Calculated properties

AlBNP [P3m1] was studied in r2SCAN+rVV10, where its density of states within about 0.2 eV of the Fermi level equals 0.130 states/eV per atom.
Within MACE-MPA-0 (machine-learned potential), wurtzite GaP [P63mc] (-1.6% uniaxial strain along [0001]) is found to have a volume of 21 Å³/atom. Experimentally, unstrained GaP (F-43m) has a volume of 20.24 Å³/atom (diffraction).
Within SevenNet-l3i5 (machine-learned potential), Hf5C2N3 [R-3m] (-4.5% (0001) biaxial strain) is found to have an energy relative to the unstrained cell of 76.77 meV/atom and a mean in-plane stress, positive in tension of -23.73 GPa.
Within DFT-PBEsol, L10 MnGa [P4/mmm] (spins alternating (100) planes) is found to have a magnetic moment of 0.0 μB/atom.
defect chalcopyrite cadmium thiogallate [I-4] was studied in PBE+D3, where its shear modulus (Hill average) equals 21.96 GPa, its Young's modulus (Hill average) equals 56.18 GPa, its elastic constant C11 equals 61.08 GPa, its elastic constant C12 equals 30.65 GPa and its elastic constant C13 equals 35.60 GPa.
A two-dimensional crystal of SnS2 (tin disulfide) was studied in HSEsol, where its electron affinity equals 5.1 eV.
Within DFT-PBEsol, Bi2CSe [Cm] is found to have a density of states within about 0.2 eV of the Fermi level of 0.116 states/eV per atom.
Zr3CN [R3c] (+2% (10-10) biaxial strain) was studied in PET-OMAD-S (machine-learned potential), where its volume equals 15 Å³/atom.
Within hybrid DFT (HSE06), KNiF3 (potassium nickel trifluoride) [P4/mmm] is found to have a largest spin moment on one atom of 1.809 μB. Experimentally, KNiF3 (cubic, Pm-3m) has an ordered moment of 2.2 μB (for Ni, 4.2 K).
Co6MgSi4Ge2 [P3m1] (+2% biaxial strain parallel to (0001), zero out-of-plane strain) was studied in optB86b-vdW, where its density of states within about 0.4 eV of the Fermi level equals 0.512 states/eV per atom.
Within PET-OMAD-S (machine-learned potential), Ti8Si7Ge [P2/m] (+2.4% [100] uniaxial strain) is found to have a volume of 14 Å³/atom.
Within DFT-PBE, rock-salt NbC [Fm-3m] is found to have a volume of 11 Å³/atom. In the lab, it shows a volume of 11.16 Å³/atom (diffraction).
Al4VNbSc2Sb4 [C222] was studied in MACE-MPA-0 (machine-learned potential), where its volume equals 20 Å³/atom.
Within rev-vdW-DF2, Sn6SiC3 [R3m] is found to have a density of states within about 0.2 eV of the Fermi level of 0.402 states/eV per atom.
W4S7Te [Cm] was studied in GLLB-SC, where its electron effective mass equals 0.55 m_e.
delafossite copper aluminum oxide [R-3m] (+1.6% biaxial strain parallel to (0001), zero out-of-plane strain) was studied in WC (remark: doubtful), where its hole mass (harmonic mean over directions) equals 1.750 m_e. Experiment gives unstrained CuAlO2 (delafossite 3R, R-3m) a hole mass of 0.6 m_e (single crystal, in the basal plane, 300 K, ARPES).
Within DFT (LDA), BiCsF4 [R-3m] (P = 1.5 GPa) is found to have a volume of 18 Å³/atom.
Within EAM (force field), Al4MoTi [Amm2] (-2% (010) biaxial strain) (remark: doubtful: it relaxed to a cell whose proportions differ from the given one's by over 8%) is found to have a volume of 17 Å³/atom.
Pt2BaS3 [P41212] (+0.8% (001) biaxial strain) was studied in DFT-PBE, where its volume equals 25 Å³/atom. Experiment gives unstrained Pt2BaS3 (P41212) a volume of 23.55 Å³/atom (diffraction).
Within DFT (LDA), NaCl-type magnesium telluride is found to have a volume of 26 Å³/atom. In experiments on MgTe (P63mc), the volume is 33.00 Å³/atom (diffraction).
Within GW (G0W0@PBE), ZrSiO4 (zirconium silicate) [F-43m] is found to have a calculated smallest direct gap of 7.005 eV.
Sn2Zn3Pt3 [Pmm2] (+2% (010) biaxial strain) was studied in DFT-PBE, where its density of states within about 0.2 eV of the Fermi level equals 0.365 states/eV per atom and its mean in-plane stress, positive in tension equals 2.625 GPa.
spinel ZnIn2O4 [Fd-3m] was studied in SevenNet-0 (machine-learned potential), where its formation energy equals -1.5 eV/atom.
Within GFN1-xTB (tight binding), C [R-3m] (-1% biaxial strain in the (0001) plane) is found to have an energy relative to the unstrained cell of 8.280 meV/atom and a mean in-plane stress, positive in tension of -15.60 GPa.
KYSn2O6 [Amm2] was studied in DFT (r2SCAN), where its density equals 5.782 g/cm³.
Within DFT-PBE, Ni2Co2RuSi10 [R-3m] (+2% biaxial strain parallel to (0001), zero out-of-plane strain) is found to have a density of states within about 0.4 eV of the Fermi level of 0.308 states/eV per atom, an energy relative to the unstrained cell of 12.01 meV/atom and a mean in-plane stress, positive in tension of 6.670 GPa.
Within SevenNet-0 (machine-learned potential), Ti5Ge3 [P63/mcm] (-1.5% [0001] uniaxial strain) is found to have a volume of 16 Å³/atom. Measurements on unstrained Ti5Ge3 (P63/mcm) find a volume of 16.06 Å³/atom (diffraction).
antiperovskite AlLa3C was studied in r2SCAN+rVV10, where its density of states within about 0.2 eV of the Fermi level equals 0.614 states/eV per atom.
Within PET-MAD-S 1.6 (machine-learned potential), YScInN3 [P3m1] is found to have a volume of 13 Å³/atom.
MgSiN2 (magnesium silicon nitride) [R3m] was studied in DFT-PBE, where its formation energy equals -0.8 eV/atom.
Within DFT (LDA), InGaSiGeO7 [P1] (remark: doubtful: it includes the strain energy of another functional's geometry) is found to have a formation energy of -2.3 eV/atom.
Al8As5Sb3 [Cm] (on the lattice of Ga8As5Sb3) was studied in vdW-DF-cx, where its calculated smallest direct gap equals 0.809 eV.